[PBE+U] rutile O2Ti [P42/mnm], oxygen-site nitrogen, 1/16 substitution (remark: doubtful): net spin moment of the cell = 1 μB
[vdW-DF-cx] (11-20) NiSi4Ti surface [R-3m], 7.3 Å thick film: density of states within about 0.2 eV of the Fermi level = 0.473 states/eV per atom
[r²SCAN+rVV10] (001) CoFe4 surface [I4/mmm], 7.1 Å thick film: density of states within about 0.2 eV of the Fermi level = 1.072 states/eV per atom, spin polarisation near the Fermi level = -69.65 %, largest spin moment on one atom = 3.149 μB
[PBEsol] In4STe3, 2D sheet (remark: doubtful): electron affinity = 4.32 eV
[PBEsol] (001) FO2RbS surface [P21/m], 6.8 Å thick film: surface energy = 0.07 J/m2
[PBEsol] PdNiGe2 [P21/m], (010) surface, 5.3 Å film: mean distance to the nearest neighbour = 2.342 Å, distance between the film's outermost nuclei = 3.433 Å, shortest distance between two atoms = 2.278 Å
[r2SCAN] (001) AgCu2Sn surface [Cmcm], 4.4 Å thick film: work function = 4.44 eV
[LDA] (11-20) CuPt-ordered AsGa2P surface, 8.0 Å thick film: electron affinity = 4.14 eV
[PBEsol+U] MgO [F-43m]: volume = 12.0 Å³/atom; vs measured: MgO (Fm-3m): volume = 9.34 Å³/atom (296 K, diffraction)
[r2SCAN] zinc-blende AsGa [F-43m]: shear modulus (Hill average) = 47.10 GPa, Young's modulus (Hill average) = 116.6 GPa, elastic constant C11 = 118.6 GPa, elastic constant C12 = 52.09 GPa, elastic constant C44 = 59.47 GPa, Poisson's ratio (Hill average) = 0.238; vs measured: shear modulus = 46.6 GPa, Young's modulus = 117 GPa, C11 = 118.8 GPa (zinc blende), C12 = 54.8 GPa, C44 = 59.4 GPa (zinc blende, 300 K), Poisson's ratio = 0.24
[MACE-MPA-0+D3(BJ) (machine-learned potential)] WMo2S3Se3 [Cm]: lowest optical phonon at the zone centre (negative if imaginary) = 92.03 cm⁻¹
[PBE] (10-10) SeV surface [P63/mmc], 6.3 Å thick film: density of states within about 0.2 eV of the Fermi level = 0.966 states/eV per atom
[PBEsol] Hg2Mg3S4Se [R3m], (11-20) surface, 4.1 Å film: mean distance to the nearest neighbour = 2.413 Å, distance between the film's outermost nuclei = 3.024 Å, shortest distance between two atoms = 2.366 Å
[r2SCAN] (100) CN2Ti3 surface [C2/m], 4.5 Å thick film: density of states within about 0.2 eV of the Fermi level = 0.398 states/eV per atom
[AM05] MoGeO4 [Cmmm], (010) surface, 6.7 Å film (remark: not the ground state; doubtful: the run may have ended in a false, metastable or unconverged electronic or spin state): net moment = 0.00 μB/atom
[PW91] GeHf4O16SiTi2 [P-4m2], neutral antisite titanium on the hafnium sublattice (site 1 of 3), 24-atom simulation cell, with respect to the elemental phases (remark: doubtful: it includes the strain energy of another functional's geometry): defect formation energy = 2.55 eV